Be2Zn3Te5 (R3m); HSE06 hybrid DFT; calculated energy band gap 2.69 eV; vs experimental value: Be2Zn3Te5 (alloy, F-43m): smallest direct gap = 2.97 eV (film, doped, 295 K, optical absorption edge)
IrCoGe2Si2 (R-3m, #166); MACE-MPA-0 (machine-learned potential); frequency of the lowest Γ-point optical mode (negative values denote imaginary frequencies) 78.23 cm-1
NbMoSe4 (Cmm2, #35); r2SCAN+rVV10; density 6.481 g/cc; average distance from each atom to its closest neighbor 2.551 Å; unit-cell parameter a 3.405 Å; unit cell dimension b 12.94 Å; lattice constant c 5.869 Å; average Nb-site bond length (6 nearest neighbors) 2.582 Å
Ir3RuO8 (R-3, #148); MS0; electronic density of states near the Fermi level (within about 0.4 eV) 0.603 states/eV per atom
Ba3SiS4O (R3m, #160); HSE06 hybrid DFT; calculated smallest valence-to-conduction band gap at the same k-point 3.919 eV
RuNi2Al3 (P-3m1); r2SCAN meta-GGA; electronic density of states near the Fermi level (within about 0.2 eV) 0.490 states/eV per atom
NbSeS (P-3m1), P-3m1 order with 38% unlike pairs; rev-vdW-DF2; electronic density of states near the Fermi level (within about 0.4 eV) 0.536 states/eV per atom; energy relative to the P-3m1 ordering with 25% unlike pairs -1.857 meV atom⁻¹
SrB2PbO6 (R-3), +1.5% biaxial strain in the (0001) plane; r2SCAN+D3(BJ); calculated smallest valence-to-conduction band gap at the same k-point 3.131 eV
zirconium digermanide (P6_222, #180); RPA@r2SCAN; formation energy -0.51 eV atom⁻¹
Pb5S2Te3 (R-3m, #166); HSE06 hybrid DFT; calculated energy band gap 1.01 eV
Ir8Ni (I4/mmm, #139), +1.5% uniaxial strain along [100]; r2SCAN meta-GGA; lattice constant c 3.795 Å; density 21.07 g/cc; average distance from each atom to its closest neighbor 2.688 Å; shortest bond length from Ni to its first coordination sphere 2.682 Å; maximum first-shell Ni–neighbour separation r_max 2.744 Å; mean strain normal to the load axis -0.374 %
MnNi6Ga (P4/mmm, #123); r2SCAN+SOC; electronic density of states near the Fermi level (within about 0.2 eV) 0.572 states/eV per atom; maximum atom-resolved spin moment 3.536 Bohr magnetons; max. abs. orbital moment on a single atom 0.029 Bohr magnetons
BiNbO4 (C2/c); HSE06 hybrid DFT; calculated energy band gap 3.73 eV; vs experimental value: BiNbO4 (phase not stated): band gap = 2.6 eV
MgMnSi (P4/nmm, #129); rVV10; electronic density of states near the Fermi level (within about 0.2 eV) 0.554 states/eV per atom; DOS spin polarization near EF -8.43 %; G_VRH 53.16 GPa; Young's modulus E in the Hill approximation 134.4 GPa; elastic constant C11 153.0 GPa; elastic constant C12 80.58 GPa
Cs4CdBi2Cl12 (R-3m, #166); PET-OMAD-S (machine-learned potential) (remark: without LO-TO splitting); top zone-centre optical mode 285 cm-1; vs experimental value: highest zone-centre phonon = 291 cm⁻¹ (powder, Raman)
SrCu2O3 (Cmmm, #65); WC; electronic density of states near the Fermi level (within about 0.2 eV) 0.314 states/eV per atom
LaCu5 (F-43m); r2SCAN meta-GGA; formation energy -0.09 eV atom⁻¹; vs experimental value: LaCu5 (P6/mmm): formation enthalpy = -75.7 kJ/mol (298 K)
Cd2Pt6Si (C2/m, #12); DFT (PBEsol) (remark: doubtful); electronic density of states near the Fermi level (within about 0.2 eV) 0.449 states/eV per atom
Ti3Ir2NiIn2Si (Ama2, #40); HSE06 hybrid DFT (remark: doubtful: it includes the strain energy of another functional's geometry); relative energy E_rel (reference: Amm2 ordering) 38.27 meV atom⁻¹
TiZr2C2 (Immm, #71), +3% biaxial strain in the (001) plane; r2SCAN meta-GGA; unit-cell parameter a 3.321 Å; unit cell dimension b 4.849 Å; lattice constant c 9.401 Å; density 5.579 g/cc; average distance from each atom to its closest neighbor 2.248 Å; shortest bond length from Ti to its first coordination sphere 2.245 Å
elemental nitrogen (C222_1, #20), at 1 GPa; M06-SX; onset energy of strong light absorption (abs. coeff. 10/μm) 10.81 eV; reflectance at 589 nm 2.773 %; refractive index at 589 nm 1.400; extinction coefficient at 589 nm 0.000; refractive index at 193 nm 1.470; extinction coefficient at 193 nm 0.000; vs experimental value: N2 (solid) at ambient pressure: refractive index = 1.22 (4 K)
LuCoGa5 (P4/mmm, #123); PBEsol+SOC; electronic density of states near the Fermi level (within about 0.2 eV) 0.272 states/eV per atom
MnPtPd2 (P4/mmm, #123); DFT (PBEsol) (remark: without LO-TO splitting); top zone-centre optical mode 228 cm-1
TeSeO4 (P-1, #2); rev-vdW-DF2 (remark: doubtful); direction-averaged hole mass mh (harmonic mean) 1.783 mₑ; relative energy E_rel (reference: Pmmn ordering) -25.79 meV atom⁻¹